According to r²SCAN linear response, mean field, SrFeVO₅ (C2/c, no. 15) (transition: Néel) has a mean-field Néel temperature by linear response of 791 K.

At the DFT-r2SCAN level, NaTiVO₅ (C2/c, no. 15) shows a magnetic moment of 0.00 μB per atom.

At the the learned potential PET-MAD, at its own relaxed structure and not DFT's level, SrRu₂Si₂C (P4/mmm, no. 123) shows a volume, as a learned potential alone relaxes it of 15.33 Å³ per atom, a formation energy, as a learned potential alone relaxes it of -0.323 eV per atom and an energy above rivals, as a learned potential alone relaxes it of 295 meV per atom.

At the G0W0 with the Bethe-Salpeter equation (from r²SCAN) level, barite-type calcium sulphate (Pnma, no. 62) shows a calculated optical gap by G0W0 and the Bethe-Salpeter equation of 8.95 eV, an energy of the lowest direct exciton by G0W0 and the Bethe-Salpeter equation of 8.99 eV and a calculated binding energy of the exciton that the optical gap counts of 0.95 eV.

According to r²SCAN+rVV10, Cs₃HgCl₅ (P222₁, no. 17) has a volume of 32.7 Å³ per atom.

At the r²SCAN+U level, manganese(II) tellurite (Cc, no. 9) shows a volume of 15.6 Å³ per atom.

According to DFT-r2SCAN, FeGaAs₂ (I4̄2d, no. 122) has a largest atomic moment of 3.31 μB, a magnetisation of 0.00 T and a lead of parallel spins over the best other order of -379.7 meV per magnetic atom.

According to DFT-HSE06, silver tetraiodomercurate(II) (I4̄, no. 82) has a calculated band gap of 2.20 eV. Experimentally, Ag2HgI4 (I-4) has a band gap of 2.45 eV (nanostructure, diffuse reflectance).

At the r²SCAN+U level, RbFeSiO₄ (Cm, no. 8) shows a density of 3.25 g/cm³.

At the DFT (LDA) level, Cs₄SrCl₆ (R3̄c, no. 167) (compare: mixture) shows a volume in LDA of 34.24 Å³ per atom and a formation energy in LDA of -2.326 eV per atom.

According to DFT-r2SCAN, K₃RuO₅ (I4/mcm, no. 140) has a cohesive energy of 3.85 eV/atom.

According to DFT-r2SCAN, HfV₂N (P4/nmm, no. 129) has a magnetic moment of 0.00 μB per atom.

At the r²SCAN+rVV10 level, AgFeCl₃ (C222₁, no. 20) shows a spin polarisation of a current along its best direction of 0.0 %, a largest altermagnetic splitting of 0.00 eV, a mean altermagnetic splitting of 0.000 eV and a lead of the best altermagnetic order over the best other of -23.5 meV per magnetic atom.

According to DFT-r2SCAN, Re₂BeSi₃ (I4/mmm, no. 139) has a magnetic moment of 0.00 μB per atom.

At the r²SCAN+U level, MnFeF₆ (C2, no. 5) shows a spin polarisation of a current along its best direction of 0.0 %, a largest altermagnetic splitting of 0.00 eV, a mean altermagnetic splitting of 0.000 eV and a lead of the best altermagnetic order over the best other of -13.2 meV per magnetic atom.

At the DFT-r2SCAN level, YCo₂Ge₂ (I4/mmm, no. 139) shows a density of 7.40 g/cm³, an energy above competing phases of -67 meV/atom, a cohesive energy of 4.82 eV/atom and a states at Fermi level of 0.48 per eV per atom.

According to DFT-r2SCAN, Pt₅SbTe₄ (R3m, no. 160) has a density of 11.46 g/cm³, a cohesive energy of 4.36 eV/atom and a states at Fermi level of 0.403 per eV per atom.

At the DFT-PBE level, Hf₂GeO₆ (C2/c, no. 15) shows a calculated band gap of 3.77 eV.

At the DFT-HSE06 level, K₂MnSe₂ (Ibam, no. 72) shows a calculated band gap of 3.27 eV.

According to r²SCAN+U, barium monoferrite (I4̄, no. 82) has a density of 4.30 g/cm³ and an energy above competing phases of 60 meV/atom. When BaFe2O4 (hexagonal, P63/mmc) is measured, the density is 4.78 g/cm³ (298 K, X-ray).

At the DFT-PBE level, Cu₂InGaS₄ (I4̄, no. 82) shows a density of 4.46 g/cm³, an energy above competing phases of 4 meV/atom and a cohesive energy of 3.56 eV/atom.

According to r²SCAN+U, RbBiO₂ (C2/c, no. 15) has a formation energy of -1.54 eV per atom.

At the r²SCAN+rVV10 level, KNaBiAs (P2₁/c, no. 14) shows a formation energy of -0.45 eV per atom.

At the DFT-r2SCAN level, TiTcS₂Br₂ (Imm2, no. 44) shows a formation energy of -1.15 eV per atom.

At the DFT-HSE06 level, SbSeI (Pnma) shows a calculated band gap of 1.88 eV. Experimentally, it has a band gap of 1.66 eV.

At the r²SCAN+U level, NaNi(SO4)F (C2/c) shows a largest atomic moment of 1.72 μB, a magnetisation of 0.00 T and a lead of parallel spins over the best other order of -10 meV per magnetic atom.

According to DFT-r2SCAN, Hf₄OsIr₃ (Im3̄m, no. 229) has a magnetic moment of 0.00 μB per atom.

According to DFT-r2SCAN, BaZnSi (P63/mmc) has a volume of 26.8 Å³ per atom. In the lab, it shows a volume of 26.90 Å³/atom (diffraction).

According to r²SCANh, Sr2LaSbO6 (R-3) has a volume of 15.1 Å³ per atom.

At the DFT-r2SCAN level, Fe₂CoB (I4̄, no. 82) shows a density of 7.79 g/cm³, an energy above competing phases of 109 meV/atom, a cohesive energy of 5.20 eV/atom and a states at Fermi level of 0.52 per eV per atom.

At the DFT-r2SCAN level, YMn₄Au₃ (P4/nmm, no. 129) shows a density of 10.44 g/cm³, an energy above competing phases of 97 meV/atom, a cohesive energy of 3.81 eV/atom and a states at Fermi level of 0.50 per eV per atom.

According to DFT-r2SCAN, Na₂ZnTiO₄ (C222₁, no. 20) has a calculated band gap of 3.98 eV.